Calculations on a neutral As vacancy in In2NAs (R3m, rhombohedral) (28-atom supercell, referenced to the pure elements) with vdW-DF-cx (remark: doubtful: it includes the strain energy of another functional's geometry) yield a ΔEf of 0.10 eV.

Calculations on the (101) surface of ThCr2Si2-type BaRh2As2 (film 7.7 angstroms in thickness) with r2SCAN yield an avg. NN distance rNN of 2.572 angstrom, a slab thickness between the outermost nuclei of 6.634 angstrom and a shortest interatomic distance of 2.352 angstrom.

With PET-MAD-S 1.6 (machine-learned potential), we obtain for the (110) surface of Sc3InAlN5 (I4mm, tetragonal) (film 4.5 angstroms in thickness) a γ_surf of 1.17 J m-2.

Calculations on Hf2SSeTe2 (Cm, monoclinic) with PBE+D3(BJ) yield a lattice parameter a of 26.31 angstrom, a b-axis length of 3.760 angstrom and a c-axis lattice parameter of 6.523 angstrom.

Calculations on the (010) surface of brookite titania (film 4.6 angstroms in thickness) with PBEsol yield an ionisation energy of 8.10 eV. In the lab, TiO2 (anatase, I41/amd) shows an ionisation energy of 7.3 eV (valence band maximum relative to vacuum).

Calculations on Se at the Te position in cubic zinc telluride (1-in-16 replacement) with MACE-MPA-0 (machine-learned potential) yield a substitution energy of -0.32 eV.

With HSE06@PBE, we obtain for the (0001) surface of α-quartz germanium oxide (P3221, trigonal) (film 11.4 angstroms in thickness) a calculated E_gap of 5.47 eV. Experiment gives bulk GeO2 (hexagonal, quartz type, P3121) a band gap of 6.6 eV.

Calculations on ScAlO3 (scandium aluminate) (R3c, rhombohedral) with revPBE yield a calculated E_gap of 4.73 eV.

With r2SCAN+D4, we obtain for a (001) film of CaSi (about 10 Å thick, with Ba for the outermost Ca) (remark: doubtful) a DOS within ~0.2 eV of EF of 0.290 states/eV per atom.

With HSEsol, we obtain for a 2D sheet of MnPSe3 (manganese phosphorus triselenide) (remark: not the ground state) a net magnetic moment μ of 1.00 μ_B/atom.

With PBE, we obtain for a neutral C vacancy (site 1 of 2) in 4H-SiC (P63mc) (32-atom cell) an avg. 1NN radial relaxation around the defect (+ outward, − inward) of 0.034 angstrom and a maximum host-atom displacement of 0.059 angstrom.

Calculations on a 2D sheet of ScGe2SbSe5 (P3m1, trigonal) (1 monolayer) with HSEsol yield a calculated minimum direct band gap of 1.064 eV.

With r2SCAN, we obtain for a neutral As vacancy in CaAuAs (P63/mmc) (24-atom cell) (remark: doubtful: the moment doesn't fit the electron count, so bands are partly filled on this k-mesh) a calculated E_gap (HOMO-LUMO) of 0.000 eV.

With PET-MAD-S 1.6 (machine-learned potential), we obtain for a neutral Si vacancy (site 1 of 4) in Sn2Si4C5Ge (P3m1, trigonal) (36-atom supercell, referenced to the pure elements) a ΔEf of -0.19 eV.

With PBEsol, we obtain for N substituting for P (site 2 of 3) in In5AlP4As2 (Cm) (1 in 12) a lattice parameter a of 7.122 angstrom, a b-axis length of 12.38 angstrom, a c-axis lattice parameter of 7.098 angstrom, a ⟨dNN⟩ (dopant site, 4-fold coordination) of 2.180 angstrom and a volumetric strain based on volume per atom of -2.893 %.

Calculations on ReO3 (rhenium trioxide) (R-3m, rhombohedral) with LDA (remark: doubtful) yield a volume of 13.2 Å³ per atom. In experiments on ReO3 (Pm-3m), the volume is 13.02 Å³/atom (diffraction).